Simulation summary

| Formula | Space group | System | Method | Remark | Atomic volume [Å³/atom] | experiment |
|---|---|---|---|---|---|---|
| PdNiGe$_{2}$ | Pmn2$_{1}$ | - | DFT-PBEsol | - | 15 | - |
| MnPd | C2/m | external pressure of 12 GPa | PET-OMat-S (machine-learned potential) | doubtful: it relaxed to a cell whose proportions differ from the given one's by over 8% | 13 | MnPd (P4/mmm) at ambient pressure: volume = 14.84 Å³/atom (diffraction) |
| Au2P3 | C2/m | - | PET-OMat-S (machine-learned potential) | - | 19 | volume = 18.77 Å³/atom (diffraction) |
| Ru$_{2}$AlO$_{4}$ | Fd-3m | - | DFT-PBEsol | - | 10 | - |
| Fe$_{3}$Pt$_{2}$Ni$_{3}$ | Pmmm | - | EAM (force field) | - | 12 | - |
| MnZnS$_{2}$ | P-6m2 | - | DFT-PBEsol | - | 19 | - |
| AgCu$_{3}$O$_{2}$ | Cmce | -1% [100] uniaxial strain | CHGNet 0.3.0 (machine-learned potential) | - | 14 | - |
| CoPtNi$_{4}$Cu$_{2}$ | P3m1 | external pressure of 2.5 GPa | DFT-PBEsol | - | 11 | - |
| CuScO$_{2}$ | P4/mmm | - | DFT-PBEsol | - | 10 | CuScO2 (P63/mmc): volume = 12.78 Å³/atom (11 K, diffraction) |
| GeSiCSn | Pmn2$_{1}$ | -1.5% [100] uniaxial strain | SevenNet-l3i5 (machine-learned potential) | - | 17 | - |
| Li2N2S3O3 | C2 | -1% uniaxial strain along [100] | PET-OMat-S (machine-learned potential) | - | 15 | - |
| LuH3O3 | P63 | - | MACE-MPA-0 (machine-learned potential) | - | 8 | - |
| Co$_{2}$Pd$_{3}$Si$_{10}$ | I4/mmm | +1.6% (001) biaxial strain | MACE-MPA-0 (machine-learned potential) | - | 15 | - |
| ordered Ga$_{0.25}$Al$_{0.75}$N | P-43m | - | PET-MAD-S 1.6 (machine-learned potential) | - | 11 | - |
| Cd$_{2}$AsCl | P3m1 | external pressure of 3 GPa | r2SCAN+D3(BJ) | - | 25 | - |
| Hf$_{3}$Nb$_{2}$Al$_{3}$ | P6$_{3}$/mcm | - | DFT-PBEsol | - | 18 | - |
| Y$_{3}$Ni$_{13}$B$_{2}$ | P6/mmm | external pressure of 3 GPa | DFT-PBEsol | - | 12 | - |
| ordered MgZr$_{0.5}$Ti$_{0.5}$O$_{3}$ | I4/m | - | DFT-PBEsol | - | 11 | - |
| CrAlC | R-3m | - | vdW-DF-cx | - | 10 | - |
| ordered Ge$_{0.875}$Si$_{0.125}$ | C2/m | -0.5% (001) biaxial strain | DFT-PBEsol | - | 22 | - |
| SrCaO2 | R-3m | at 6 GPa | DFT-PBE | - | 15 | - |
| HfSnO$_{4}$ | Cmmm | external pressure of 7.5 GPa | DFT-PBE | - | 12 | - |
| W2MoO9 | Cmmm | -1.5% biaxial strain in the (010) plane | PET-OMat-S (machine-learned potential) | - | 15 | - |
| CsCl-type RuGa | - | - | DFT-PBEsol | - | 13 | volume = 13.64 Å³/atom (diffraction) |